Computed values

Crystal & Symmetry & System & Functional & Remark & Result & measured \\
\hline
Cs$_{4}$TeHI & #107 & - & LDA & - & calculated widest gap near the Fermi level 1.946 eV; calculated gap between filled and empty levels 1.946 eV & - \\
chalcopyrite ZnSiAs$_{2}$ & - & Ge on the Si site (Ge$_{Si}$), 1/8 substitution & HSE06 & - & calculated widest gap near the Fermi level 1.723 eV; calculated gap between filled and empty levels 1.723 eV & undoped ZnSiAs2 (I-42d): band gap = 1.7 eV \\
La$_{2}$OSeF$_{2}$ & #166 & As on the Se site (As$_{Se}$), 1/6 substitution & HSE06 & - & calculated widest gap near the Fermi level 1.777 eV; calculated gap between filled and empty levels 0.776 eV; net spin moment of the cell 1 μB; largest spin moment on one atom 0.626 μB & - \\
Ca2Nb2O7 & Fd-3m & K substituting for Nb, 1 in 8 & HSE06 & - & calculated widest gap near the Fermi level 2.400 eV; calculated gap between filled and empty levels 0.481 eV; net spin moment of the cell 4 μB; largest spin moment on one atom 0.781 μB & undoped Ca2Nb2O7 (phase not stated): band gap = 4.3 eV (powder) \\
Ba$_{3}$SrNb$_{2}$O$_{9}$ & #164 & - & GW (G₀W₀@r²SCAN) & - & calculated widest gap near the Fermi level 4.761 eV; calculated gap between filled and empty levels 4.761 eV & - \\
Ge3Si3N8 & R3 & - & DD-RSH-CAM & - & calculated widest gap near the Fermi level 5.332 eV; calculated gap between filled and empty levels 5.332 eV & - \\
MgCoCuO4 & Imma & - & HSE06 & - & calculated widest gap near the Fermi level 1.580 eV; calculated gap between filled and empty levels 1.580 eV; largest spin moment on one atom 1.095 μB & - \\
Tl$_{2}$PdCl$_{3}$Br & #38 & Se on the Br site (Se$_{Br}$), 1/4 substitution & r²SCANh & doubtful & calculated widest gap near the Fermi level 0.910 eV & - \\
wurtzite BeO & P63mc & - & CAM-B3LYP & - & calculated widest gap near the Fermi level 13.23 eV; calculated gap between filled and empty levels 13.23 eV & band gap = 10.5 eV (wurtzite, approximate value) \\
W$_{2}$S$_{3}$Te & #156 & As on the S site (As$_{S}$) (site 2 of 6), 1/18 substitution & HLE17 & doubtful & calculated widest gap near the Fermi level 0.372 eV & - \\
Cs$_{8}$SeCl$_{5}$Br$_{2}$ & #12 & two solute atoms near each other & HSE06 & - & calculated widest gap near the Fermi level 2.446 eV; calculated gap between filled and empty levels 1.384 eV; net spin moment of the cell 2 μB; largest spin moment on one atom 0.878 μB; interaction energy of the pair (negative for attraction) -0.037 eV & - \\
perovskite YTiO$_{3}$ & - & - & HSE06 & - & calculated widest gap near the Fermi level 2.862 eV; calculated gap between filled and empty levels 2.102 eV; largest spin moment on one atom 0.733 μB & band gap = 1.0 eV (Mott gap, approximate), ordered moment = 0.77 μB (powder, for Ti, low temperature, neutron diffraction) \\
Cd$_{3}$ZnS$_{4}$ & #38 & neutral Cd vacancy (V$_{Cd}$) (site 1 of 2), supercell of 32 atoms & DD-RSH-CAM & doubtful: the run may have ended in a false, metastable or unconverged electronic or spin state & calculated widest gap near the Fermi level 1.753 eV; calculated gap between filled and empty levels 0.000 eV & - \\
CdHgGeSe4 & I-4 & - & B3LYP & - & calculated widest gap near the Fermi level 1.857 eV; calculated gap between filled and empty levels 1.857 eV & - \\
YAlO$_{3}$ & #62 & Ir on the Al site (Ir$_{Al}$), 1/8 substitution & HSE06 & - & calculated widest gap near the Fermi level 5.009 eV; calculated gap between filled and empty levels 5.009 eV & - \\
CsI$_{2}$Br & #62 & neutral Br vacancy (V$_{Br}$), supercell of 32 atoms & r²SCAN & - & calculated widest gap near the Fermi level 1.049 eV; calculated gap between filled and empty levels 1.049 eV & - \\
Cd$_{8}$S$_{7}$Se & #25 & - & HSE06 & - & calculated widest gap near the Fermi level 1.930 eV; calculated gap between filled and empty levels 1.930 eV & - \\
Ba3IrC3N3 & P63/m & Rh substituting for Ir, 1 in 4 & DD-r²SCANH & - & calculated widest gap near the Fermi level 1.387 eV; calculated gap between filled and empty levels 1.387 eV & - \\
BaGe2P2 & P42mc & Rb substituting for Ba (14-fold site), 1 in 8 & HSE06 & - & calculated widest gap near the Fermi level 1.187 eV; calculated gap between filled and empty levels 0.000 eV & - \\
Y$_{2}$Sc$_{4}$InN$_{7}$ & #44 & - & LDA & - & calculated widest gap near the Fermi level 0.292 eV; calculated gap between filled and empty levels 0.292 eV & - \\
PtSi$_{3}$As$_{2}$ & #1 & - & GW (G₀W₀@r²SCAN) & - & calculated widest gap near the Fermi level 0.927 eV; calculated gap between filled and empty levels 0.927 eV & - \\
Si$_{7}$C$_{2}$Ge$_{5}$ & #5 & neutral C-on-Ge antisite defect (C$_{Ge}$) (site 3 of 3), supercell of 56 atoms & r²SCAN+SOC & - & calculated widest gap near the Fermi level 0.681 eV; calculated gap between filled and empty levels 0.681 eV & - \\
Rh2O3(II)-type Al$_{2}$O$_{3}$ & - & Co on the Al site (Co$_{Al}$), 1/16 substitution & HSE06 & - & calculated widest gap near the Fermi level 5.036 eV; calculated gap between filled and empty levels 5.036 eV & undoped Al2O3 (phase not stated): band gap = 8.8 eV (direct) \\
W$_{2}$SSe$_{2}$Te & #156 & neutral Se-on-W antisite defect (Se$_{W}$) (next to 3 S and 3 Se), supercell of 24 atoms & HSE06+D3(BJ) & doubtful & calculated widest gap near the Fermi level 0.571 eV & - \\
Cd3Zn2S4Te & Imm2 & - & r²SCAN & - & calculated widest gap near the Fermi level 0.820 eV; calculated gap between filled and empty levels 0.820 eV & - \\
AlSiP$_{3}$ & #62 & Sb on the P site (Sb$_{P}$) (2-fold site), 1/24 substitution & CAM-B3LYP & - & calculated widest gap near the Fermi level 3.225 eV; calculated gap between filled and empty levels 3.225 eV & - \\
tetragonal SiS2 & I-42d & Ru substituting for Si, 1 in 8 & PBEsol & - & calculated widest gap near the Fermi level 1.076 eV; calculated gap between filled and empty levels 0.379 eV & - \\
Cd$_{5}$STe$_{4}$ & #119 & Se on the S site (Se$_{S}$), 1/5 substitution & HSE06 & - & calculated widest gap near the Fermi level 1.416 eV; calculated gap between filled and empty levels 1.416 eV & - \\
Ba3MgTaNbO9 & P3m1 & - & HSE06 & - & calculated widest gap near the Fermi level 4.514 eV; calculated gap between filled and empty levels 4.514 eV & - \\
KYIn$_{2}$Cl$_{6}$ & #146 & Tl on the In site (Tl$_{In}$) (site 2 of 2), 1/6 substitution & AM05 & - & calculated widest gap near the Fermi level 3.906 eV; calculated gap between filled and empty levels 3.906 eV & - \\
Rb$_{2}$NaInI$_{4}$ & #10 & Tl on the In site (Tl$_{In}$), 1/4 substitution & HSE06 & - & calculated widest gap near the Fermi level 3.539 eV; calculated gap between filled and empty levels 3.539 eV & - \\
akimotoite (MgSiO3) & R-3 & Ca substituting for Mg, 1 in 8 & r²SCAN & - & calculated widest gap near the Fermi level 6.848 eV; calculated gap between filled and empty levels 6.848 eV & undoped MgSiO3 (enstatite, Pbca): band gap = 8.8 eV (300 K, normal-incidence specular reflectance) \\